First-principles data

DFT-r2SCAN run on B2NbO6Tl (No. 33) finished: mean atomic volume = 13.7 A^3/atom [observed: volume = 13.69 Å³/atom (diffraction)]